## hexagonal Ti4ZnSiC2 (space group P-6m2)
PET-OMat-S (machine-learned potential) results
formation energy per atom: -0.71 eV per atom

## orthorhombic MgZn3Te4 (space group Pmm2)
DFT (PBEsol) results
volume per atom: 29.2 A^3/atom

## rhombohedral Ba2BiI (space group R-3m)
DFT (PBEsol) results
bulk modulus B0: 22 GPa

## orthorhombic Sr2Zn4InGaGe2 (space group Amm2), in the Sr2Zn4AlGaGe2 lattice
DFT (r2SCAN) results
frequency of the lowest Γ-point optical mode (negative values denote imaginary frequencies): 60.90 cm⁻¹

## tetragonal TaCuZn2 (space group P4mm)
PET-OMat-S (machine-learned potential) results
frequency of the lowest Γ-point optical mode (negative values denote imaginary frequencies): 102.8 cm⁻¹

## cubic Li3AsSe4 (space group P-43m)
SevenNet-0 (machine-learned potential) results
bulk modulus B0: 23 GPa

## cubic ZrMnZn4 (space group F-43m)
DFT (r2SCAN) results
density ρ: 7.473 g/cm3
mean nearest-neighbour (NN) spacing: 2.656 angstrom
length of lattice vector a: 7.129 angstrom
⟨dNN⟩ (Mn site, 16-fold coordination): 2.987 angstrom

## cubic Ni2In (space group Fd-3m)
hybrid DFT (HSE06) results
frequency of the lowest Γ-point optical mode (negative values denote imaginary frequencies): 82.74 cm⁻¹

## hexagonal RhB (space group P-6m2)
DFT (r2SCAN) results
bulk modulus B0: 283 GPa

## stannite-type Cu2FeGeSe4
DFT (r2SCAN) results
maximum phonon frequency at Γ (simulation cell): 273.4 cm⁻¹
maximum local spin moment: 3.352 Bohr magnetons

## tetragonal AuInSb2 (space group P4/mmm)
DFT (PBEsol) results
formation energy per atom: 0.10 eV per atom

## tetragonal Pt2Au (space group I4/mmm)
DFT (PBEsol) results
phonon-limited in-plane resistivity ρab at room temperature: 9.968 μΩ·cm
phonon contribution to the c-axis resistivity at room temperature: 11.32 μΩ·cm
electron-phonon coupling constant λ: 0.345
mean free path of electrons at room temperature: 8.030 nm

## tetragonal Sr2InO3Cl (space group P4/nmm)
vdW-DF-C09 results
calculated VBM–CBM gap: 2.23 eV

## orthorhombic Ga2PSb (space group Pmc21)
DFT (r2SCAN) results
formation energy per atom: -0.32 eV per atom

## rhombohedral Al7PAs4Sb2 (space group R3m)
r2SCAN0+SOC results
calculated minimum direct energy gap: 2.180 eV

## ScHfAu2 (space group I4/mmm), on the lattice of ScHfIr2
HISS+SOC results
electronic density of states near the Fermi level (within about 0.2 eV): 0.592 states/eV per atom
average Fermi velocity: 5.526 10⁵ m/s

## tetragonal CsCoO2 (space group P4/nmm)
hybrid DFT (HSE06) results
remark: not the ground state
calculated VBM–CBM gap: 2.69 eV

## orthorhombic SrO3 (space group Aea2)
vdW-DF3-opt2 results
average electron effective mass: 1.32 m_0

## orthorhombic Si4GeSn3 (space group Cmm2), +4.5% biaxial (001) strain at constant perpendicular cell length
WC+SOC results
electronic density of states near the Fermi level (within about 0.2 eV): 0.053 states/eV per atom

## tetragonal Mg6In2C (space group P4/mmm)
DFT (PBEsol) results
GH: 37.57 GPa
Young's modulus (Voigt–Reuss–Hill average): 90.76 GPa
elastic constant C11: 96.04 GPa
elastic constant C12: 37.08 GPa
elastic constant C13: 29.87 GPa
elastic constant C33: 82.57 GPa

## tetragonal HfAl2Si (space group I-4m2)
OFR2 results
volume per atom: 15.9 A^3/atom

## rhombohedral TiS2 (space group R-3m), in the HfS2 lattice
DFT-LDA results
calculated VBM–CBM gap: 0.24 eV
observed: TiS2 (P-3m1): band gap 0.3 eV (give or take 0.1, an indirect gap, at an unstated temperature, by angle-resolved photoemission, on a nearly stoichiometric sample)

## WF5 (space group C2/c), +2.4% biaxial strain in the (001) plane
optB88-vdW results
electronic density of states near the Fermi level (within about 0.4 eV): 0.642 states/eV per atom
energy relative to the unstrained structure: 3.552 meV/atom
avg. in-plane stress (+ = tension): 1.779 GPa

## Ba2ZrTaO6 (space group Fm-3m)
SevenNet-0 (machine-learned potential) results
remark: without LO-TO splitting
highest-frequency Γ mode without LO–TO splitting: 637 cm⁻¹